Computed values

* (010)-oriented Ga$_3$NP$_2$ surface in #44, 21.9 Å slab: HSEsol calculated E$_{gap}$ 1.07 eV
* (111)-oriented Hf$_2$Co$_6$B surface in #225, 17.2 Å slab: N12 calculated E$_{gap}$ 0.00 eV
* (10$\bar{1}$0)-oriented TiCo$_3$ surface in #194, 10.9 Å slab: r²SCAN+rVV10 (remark: doubtful) calculated E$_{gap}$ 0.00 eV
* (11$\bar{2}$0)-oriented EuAuAs surface in #194, 6.6 Å slab: HISS calculated E$_{gap}$ 0.00 eV [experimental value: bulk EuAuAs (P63/mmc): band gap = 0 eV (metallic, no gap)]
* (110)-oriented NbV$_2$Mo surface in #123, 4.3 Å slab: DFT-PBEsol calculated E$_{gap}$ 0.00 eV
* (010)-oriented HfPd$_6$Zn$_5$ surface in #65, 12.0 Å slab: HSE12 calculated E$_{gap}$ 0.00 eV
* BaSrPbGe in #5: DFT-r2SCAN calculated E$_{gap}$ 0.00 eV
* RbLiMoO$_4$ in #173: DD-r²SCANH calculated E$_{gap}$ 8.63 eV
* CaMgSn2P4O16 in C2/m: r²SCAN0 calculated E$_{gap}$ 6.31 eV
* (110)-oriented Rb$_2$Cu$_2$HfTe$_4$ surface in #12, 11.9 Å slab: r²SCAN+SOC calculated E$_{gap}$ 0.74 eV
* FeCoAl$_2$ in #225: HISS calculated E$_{gap}$ 0.00 eV
* Ti2GaC MAX phase in P63/mmc, (10-10) surface, 10.5 Å film: HSEsol calculated E$_{gap}$ 0.00 eV